compound	space group	system	experiment	theory	remark	calculated minimum direct energy gap [eV]
Li8HfO6	R-3	-2.4% biaxial strain in the (11-20) plane	-	PW91	-	5.737
α-NaOH	-	(001)-plane biaxial strain: +3%	-	HSE06@PBE	-	4.603
Na₆CdCl₈	Fm-3m, #225	-	-	HSE06@PBE	-	5.399
ordered Sn₀.₂₅Ge₀.₃₇₅Si₀.₃₇₅	Cm, #8	uniaxially strained by +1.2% along [100]	-	DFT (r2SCAN)	doubtful: the gap is so narrow that the bands may be crossed or inverted	0.138
ordered Ga₀.₇₅Al₀.₂₅N	Pm, #6	(001)-plane biaxial strain: -0.75%	Ga0.75Al0.25N (alloy, P63mc): band gap = 3.95 eV (film, 106 nm, 300 K, spectroscopic ellipsometry)	HSE06@PBE	-	3.542
Mg2CdZnSe4	Pm	+2% uniaxial strain along [100]	-	revPBE	-	1.530
GaPO₄	I-4, #82	uniaxially strained by +1.2% along [110]	unstrained GaPO4 (P3121): band gap = 7.1 eV	rSCAN	-	5.723
SnMgSiGeN₄	Cm, #8	+2% biaxial (001) strain at constant perpendicular cell length	-	HSE06@PBE	-	2.720
ordered SnSe₀.₇₅S₀.₂₅	Pm-3m, #221	-	SnSe0.75S0.25 (alloy, Pnma): band gap = 0.94 eV (300 K)	DFT (PBE)	doubtful: the gap is so narrow that the bands may be crossed or inverted	0.082
CsRbZrBr₃I₃	C2, #5	-	-	rSCAN	-	2.191
NaBiS₂	R-3m, #166	-	NaBiS2 (alloy, Fm-3m): band gap = 1.4 eV (nanostructure, optical absorption)	HSE06@PBE	-	2.236
ordered Sn₀.₂Si₀.₈C	Imm2, #44	+1% biaxial (001) strain at constant perpendicular cell length	-	HSE06@PBE	-	1.844
ordered In₀.₇₅Ga₀.₂₅Se₀.₇₅S₀.₂₅	P3m1, #156	(0001)-plane biaxial strain: -1.5%	-	PBE+D3(BJ)	-	0.756
BiSb₃Se₃Te₃	R3m, #160	-	-	GW (G0W0@PBE)	-	0.305
Mg3HgO4	P2/m	-	-	hybrid DFT (HSE06)	-	1.380
InBr	Cmcm, #63	uniaxially strained by -2% along [100]	unstrained InBr (Cmcm): smallest direct gap = 2.33 eV (2 K, polarised reflection)	GW (G0W0@PBE)	-	2.099
ordered MgSn₀.₅Ge₀.₅O₃	R3, #146	-	-	RPBE+D3	-	3.214
HfWO₅	Pmn2₁, #31	-	-	HSE06@PBE	-	2.594
PbTiN₂	P4/nmm, #129	-	-	B3LYP	-	1.769
CaGaGeH	P3m1, #156	-	-	HSE06@PBE	-	1.331
ordered In₀.₅Al₀.₅P	R3m, #160	under 8 GPa pressure	In0.5Al0.5P (alloy, F-43m): smallest direct gap = 2.61 eV (film, 6e+17 carriers per cm³, p-type cladding layer in laser structure, photoreflectance)	GW (G0W0@PBE)	-	2.931
TiSnS₄	P3m1, #156	(0001)-plane biaxial strain: +2%	-	DFT (PBEsol)	-	0.400
AlTaO₄	I4₁md, #109	(001)-plane biaxial strain: -1.5%	-	HSE06@PBE	-	4.498
Mg₂HfSnO₆	I4/m, #87	-	-	DFT (r2SCAN)	-	2.825